{"formula": "Mg2PCl", "sg": "P3m1", "case": "(11-20) surface, 11.9 Å film", "xc": "SevenNet-l3i5 (machine-learned potential)", "surface energy [J/m2]": 0.53}
{"formula": "InScO3", "sg": "R32, #155", "xc": "DFT-LDA", "volume [Å³/atom]": 11.9}
{"formula": "orthorhombic PtSi", "xc": "GGA-PBEsol", "lattice constant a [Å]": 5.580, "lattice constant b [Å]": 3.603, "lattice constant c [Å]": 5.925, "measured": "a = 5.577 Å (diffraction, on the paper's own axes)"}
{"formula": "La2OS2", "sg": "Pnma, #62", "case": "(010) face, 8.1-Å-thick slab", "xc": "PBE+D3(BJ)", "electron affinity [eV]": 1.94}